First-principles data

1. K2AgTlF6 (space group Fm-3m): HSE06@PBE calculated lowest direct band-gap energy E_dir 1.835 eV
2. ScYAl2N4 (space group P4/mmm): AM05 calculated lowest direct band-gap energy E_dir 0.357 eV
3. Cs2NaBr3 (space group P-3m1): DFT (PBEsol) calculated lowest direct band-gap energy E_dir 3.984 eV
4. KTlTeI6 (space group P4_2/mmc), under 3 GPa pressure: HSE06@PBE calculated lowest direct band-gap energy E_dir 1.553 eV
5. ferroelectric lithium niobate (space group R3c): PBE0@PBE calculated lowest direct band-gap energy E_dir 6.196 eV; vs expt.: smallest direct gap 3.9 eV (single crystal, 298 K, direct transition)
6. GeBiSb3S7 (space group P3m1), under 0.5 GPa pressure: rVV10 calculated lowest direct band-gap energy E_dir 0.380 eV
7. SrSe2 (space group I4/mcm): HSE06@PBE calculated lowest direct band-gap energy E_dir 2.406 eV
8. m-zirconia: HSE06@PBE calculated lowest direct band-gap energy E_dir 5.610 eV; vs expt.: smallest direct gap 5.3 eV (monoclinic, electron energy loss spectroscopy)
9. ordered Ge0.5Si0.5O2 (space group Cmmm): HSE06@PBE calculated lowest direct band-gap energy E_dir 5.044 eV
10. ordered HfSe0.75S1.25 (space group Cm), Cm-ordered, unlike-pair fraction 50%: rev-vdW-DF2 calculated lowest direct band-gap energy E_dir 0.830 eV
11. SnSSe, sheet: HSE06 hybrid DFT calculated lowest direct band-gap energy E_dir 2.138 eV
12. La4Y2O9 (space group C2/m), (100) plane strained biaxially by -0.75%: r2SCAN meta-GGA calculated lowest direct band-gap energy E_dir 4.340 eV
13. ordered Zr0.5Hf0.5O2 (space group P-4m2), lattice fixed to that of ZrTiO4: LAK calculated lowest direct band-gap energy E_dir 5.229 eV
14. PZT 50/50 (Pb2ZrTiO6) (space group Fm-3m): HSE03 calculated lowest direct band-gap energy E_dir 3.720 eV
15. orthorhombic barium titanate: DFT (PBEsol) calculated lowest direct band-gap energy E_dir 2.869 eV; vs expt.: BaTiO3 (tetragonal, P4mm): smallest direct gap 3.05 eV (single crystal, 298 K, from k^2 extrapolation, optical absorption edge)
16. ZrSiO4 (space group F-43m), -1.5% biaxial strain in the (110) plane, other dimensions held: B3LYP calculated lowest direct band-gap energy E_dir 6.688 eV
17. zinc blende boron nitride: HSE06 hybrid DFT calculated lowest direct band-gap energy E_dir 10.49 eV; vs expt.: BN (hexagonal (h-BN), P63/mmc): smallest direct gap 6.4 eV (film, 300 K, photocurrent spectroscopy)
18. aluminum phosphate (AlPO4) (space group I-4): revPBE calculated lowest direct band-gap energy E_dir 5.998 eV
19. high-temperature clinoenstatite (magnesium metasilicate): HSE06@PBE calculated lowest direct band-gap energy E_dir 6.517 eV; vs expt.: MgSiO3 (enstatite, Pbca): band gap 8.8 eV (300 K, normal-incidence specular reflectance)
20. Cs2RbLaCl6 (space group Fm-3m): HSE03 calculated lowest direct band-gap energy E_dir 5.859 eV
21. cubic gallium arsenide: DFT (PBE) calculated lowest direct band-gap energy E_dir 0.155 eV; vs expt.: band gap 1.42 eV (300 K)
22. RbNaGeF6 (space group P3m1): HSE06@PBE calculated lowest direct band-gap energy E_dir 7.971 eV
23. ordered Si0.5Sn0.5 (space group P6_3mc), under 2 GPa pressure: DFT-LDA calculated lowest direct band-gap energy E_dir 0.192 eV
24. ordered Sn0.5Ge0.5O2 (space group Cmmm), (001) plane strained biaxially by +2%: DFT (PBE) calculated lowest direct band-gap energy E_dir 0.483 eV